DFT results

With BLYP, we obtain for rock-salt TmAs in Fm-3m a heat of formation of -1.5 eV/atom. Experimentally, it has a formation enthalpy of -72.8 kcal/mol (NaCl structure).

Calculations on InHg7S6Cl5 in P-1 with r2SCAN+D4 yield a heat of formation of -0.6 eV/atom.

With r2SCAN+D3, we obtain for HgTlCl3 in Pnma (remark: D3 may have made this false) a heat of formation of -1.0 eV/atom.

With rev-vdW-DF2, we obtain for monoclinic Cu2GeS3 in Cc a heat of formation of -0.4 eV/atom. Experiment gives it a formation enthalpy of -0.3691 eV/atom (298 K, EMF).

Calculations on BaMnF4 in Cmc21 with DFT-PBE yield a heat of formation of -3.1 eV/atom.

With HSEsol, we obtain for AlH3 in R-3c a heat of formation of -0.1 eV/atom. Measurements on it find a formation enthalpy of -11.4 kJ/mol (powder, calorimetry).

Calculations on NdTe2 in P4/nmm with BLYP yield a heat of formation of -1.2 eV/atom.

With DFT (LDA), we obtain for olivine MgLiPO4 a heat of formation of -2.9 eV/atom.

With revPBE+D3, we obtain for Ti2Nd2O7 in P2_1 a heat of formation of -3.2 eV/atom.

Calculations on LaOBr in P4/nmm with DFT-r2SCAN yield a heat of formation of -3.3 eV/atom.

With PET-OMATPES (a learned potential that was trained on r2SCAN), at its own relaxed structure and not DFT's, we obtain for corundum-type Ti2O3 in R-3c a heat of formation of -3.2 eV/atom. In the lab, it shows a formation enthalpy of -1520 kJ/mol (298 K).

Calculations on zircon-type VLuO4 with DFT-HSE06 yield a heat of formation of -3.1 eV/atom.

With DFT (LDA), we obtain for vacancy-ordered double perovskite SnRb2Br6 in Fm-3m a heat of formation of -1.2 eV/atom.

Calculations on FeGa3 in P42/mnm with AM05 yield a heat of formation of -0.3 eV/atom. As measured, it has a formation enthalpy of -99.2 kJ/mol (powder, 298 K, direct synthesis calorimetry).

Calculations on sylvanite (AuAgTe4) with DFT-PBE yield a heat of formation of -0.1 eV/atom.

Calculations on KI in Fm-3m with r2SCAN, corrected for spin-orbit coupling yield a heat of formation of -1.7 eV/atom. In experiments on it, the formation enthalpy is -327.9 kJ/mol (298 K).